MACE-MPA-0 (machine-learned potential) gives rhombohedral Sc2In2AlN5 (R3m, rhombohedral) an elastic constant C44 of 90.61 GPa, a Poisson's ratio (Hill average) of 0.268, a longitudinal speed of sound in a polycrystal of 7.375 km/s, a transverse speed of sound in a polycrystal of 4.150 km/s and an elastic Debye temperature of 609.4 K.

DFT-PBEsol gives alpha-Sn2P2O7 (ε_biax = -0.5% in the (001) plane) an energy relative to the unstrained cell of 0.383 meV/atom and a mean in-plane stress, positive in tension of -0.427 GPa.

DFT (LDA) predicts that tetragonal InNaSe (P4/mmm, tetragonal) has a bulk modulus of 24 GPa.

rev-vdW-DF2 predicts that trigonal Sn3Pb3C4Ge2 (P3m1, trigonal) has a density of 7.457 g/cm³, a mean distance to the nearest neighbour of 2.308 Å, a lattice constant a of 3.895 Å, a lattice constant c of 19.85 Å and a mean distance from the Pb site to its first shell of neighbours of 2.361 Å.

PBE+D3(BJ) gives rhombohedral Sb2S3 (R-3m, rhombohedral) (ε_biax = +1.2% in the (0001) plane) (remark: without LO-TO splitting) a highest zone-center phonon of 281 cm⁻¹.

DFT-PBEsol gives cubic CaTiO3 (Pm-3m, cubic) a density of 3.973 g/cm³, a mean distance to the nearest neighbour of 2.081 Å, a lattice constant a of 3.844 Å and a mean distance from the Ti site to its 6 nearest neighbours of 1.922 Å. Experiment gives it a = 3.81 Å (E2_1 (perovskite type)). Experiment gives CaTiO3 (perovskite, Pnma) a density of 4.0439 g/cm³ (X-ray).

DFT-PBE gives tetragonal Ru2PtNi (P4mm, tetragonal) ((001) plane strained biaxially by +2.4%, remaining dimensions unchanged) a mean distance to the nearest neighbour of 2.657 Å, a shortest distance from Ni to its first shell of neighbours of 2.661 Å and a longest distance from Ni to its first shell of neighbours of 2.761 Å.

PET-MAD-S 1.6 (machine-learned potential) predicts that orthorhombic Hf2CN (Pmmn, orthorhombic) ((100) plane strained biaxially by -2.4%, remaining dimensions unchanged) has an energy relative to the unstrained cell of 24.81 meV/atom and a mean in-plane stress, positive in tension of -14.48 GPa.

HSE06@PBE predicts that double perovskite Sr2ZnWO6 (P21/c, monoclinic) (ε_biax = -2% in the (001) plane) (remark: doubtful: the step to a band edge, which was taken from another method's bands, may not hold here) has a calculated band gap of 4.88 eV.

DFT-PBE predicts that fcc In has a density of states within about 0.2 eV of the Fermi level of 0.439 states/eV per atom and a mean Fermi velocity of 14.47 10⁵ m/s.

DFT-PBE predicts that monoclinic HfNbO4 (Pc, monoclinic) has a volume of 11.3 Å³ per atom.

DFT-PBEsol gives 2H-SiC (ε_biax = -1.5% in the (10-10) plane) a volume of 10.1 Å³ per atom. When unstrained SiC (P63mc) is measured, the volume is 10.34 Å³/atom (diffraction).

PET-OMat-S (machine-learned potential) gives trigonal SbGaNAs (P3m1, trigonal) a volume of 20.9 Å³ per atom.

DFT-PBE predicts that tetragonal Mn3IrN (P-4m2, tetragonal) has a lattice constant a of 3.865 Å, a lattice constant c of 3.858 Å, a density of 10.69 g/cm³ and a mean distance to the nearest neighbour of 2.076 Å.

optB88-vdW predicts that ZrCo6Ge3Si3 (P-6m2) (at 6 GPa) has a density of states within about 0.4 eV of the Fermi level of 0.633 states/eV per atom.

CHGNet 0.3.0 (machine-learned potential) predicts that rhombohedral Sc2O3 (R3m, rhombohedral) (uniaxial strain ∥ [11-20]: +2.4%, transverse dimensions constant) has an energy relative to the unstrained cell of 5.494 meV/atom and a uniaxial stress, positive in tension of 5.679 GPa.

DFT-PBE gives InGaAsSb (R3m) (at 4 GPa) (remark: without LO-TO splitting) a highest zone-center phonon of 251 cm⁻¹.

DFT-PBE gives rutile GeO2 (P42/mnm, tetragonal) (ε_biax = +0.5% in the (001) plane) an energy relative to the unstrained cell of 0.318 meV/atom and a mean in-plane stress, positive in tension of 1.494 GPa.

DFT-PBEsol predicts that rhombohedral NiPt (R-3m, rhombohedral) (+1.2% [0001] uniaxial strain) has a magnetic moment of 0.51 μB per atom. In experiments on unstrained Ni0.5Pt0.5 (alloy, Fm-3m), the saturation moment per atom is 0.22 μB (average moment per atom).

DFT-r2SCAN gives orthorhombic YSe2VO8 (Aem2, orthorhombic) a magnetic moment of 0.00 μB per atom.

DFT-r2SCAN gives hexagonal MnB2 (P6/mmm, hexagonal) (ε_biax = -3.6% in the (11-20) plane) (remark: not the ground state; doubtful) a volume of 7.4 Å³ per atom. Experimentally, unstrained MnB2 (P6/mmm) has a volume of 7.92 Å³/atom (diffraction).

DFT-r2SCAN predicts that orthorhombic BaSrZr2O6 (Cmcm, orthorhombic) (ε_biax = +0.8% in the (001) plane) has a volume of 14.6 Å³ per atom.

DFT-r2SCAN gives orthorhombic LiCo2O4 (Imma, orthorhombic) (remark: not the ground state) a magnetic moment of 0.71 μB per atom.

DFT-r2SCAN gives tetragonal Ba3MnO5 (I4/mcm, tetragonal) a magnetic moment of 0.00 μB per atom.